Formula & Space group & System & Theory & Remark & Result & expt. \\
\hline
PdPt2Ni & Pmmm & - & DFT-PBEsol & - & calculated band-gap energy 0.00 eV & - \\
trigonal ordered InSe0.5S0.5 & P3m1, No. 156 & atomically thin sheet, layer count 4 & PBE+D3(BJ) & - & ⟨d_NN⟩ 2.593 angstrom; z_max − z_min of the atomic positions 29.65 angstrom; average interlayer spacing 8.095 angstrom & - \\
Sc2Ge2S5 & - & Hf_Sc in a sheet, Hf doping level: 25% & optB86b-vdW & - & calculated widest gap in the density of states around E_F 0.638 eV; calculated occupied-unoccupied gap 0.000 eV & - \\
rhombohedral Sr2N & R-3m, No. 166 & - & DFT (LDA) & doubtful: it includes the strain energy of another functional's geometry & ΔE_f -1.00 eV atom⁻¹ & - \\
VCoSi & F-43m & - & PW91 & - & calculated band-gap energy 0.57 eV & - \\
monoclinic SnPtS2SeTe & Pm, No. 6 & atomically thin sheet, number of layers: 1 & PBE+D3(BJ) & - & ⟨d_NN⟩ 2.534 angstrom; z_max − z_min of the atomic positions 3.276 angstrom; a 3.754 angstrom; lattice constant b 12.88 angstrom & - \\
stishovite (SiO2) & - & neutral O_i, 24-atom supercell & DFT (LDA) & - & calculated widest gap in the density of states around E_F 5.376 eV; calculated occupied-unoccupied gap 5.376 eV & undoped SiO2 (P42/mnm): optical gap 8.75 eV (single crystal, 290 K, optical absorption threshold) \\
rhombohedral SiC & R3m, No. 160 & B_Si, +2% (111) epitaxial strain, dopant fraction 1/16 & DFT-PBEsol & - & a 3.144 angstrom; unit cell dimension c 7.446 angstrom; ⟨d⟩ from the doped site to its 4 NNs 1.775 angstrom; change in average atomic volume -0.971 % & - \\
WSeTe & Pnnm & sheet, 2 layers & HSE06@PBE & - & valence band maximum below the vacuum level 4.89 eV & - \\
orthorhombic ordered W0.5Mo0.5(010) & Cmmm, No. 65 & thickness t = 4.5 Å & WC & - & mean density of states in a window of roughly ±0.2 eV centred on E_F 1.012 states/eV per atom & - \\
AlSb & F-43m & (110) surface, 8.7 Å film & DFT-r2SCAN & - & specific surface energy 0.65 J/m² & - \\
rhombohedral Ba3Al3Si2Ge & R32, No. 155 & - & optB88-vdW & doubtful: it includes the strain energy of another functional's geometry & BaAlGe–BaAlSi mixing energy (P-6m2 endmembers as reference) -0.176 meV per atom & - \\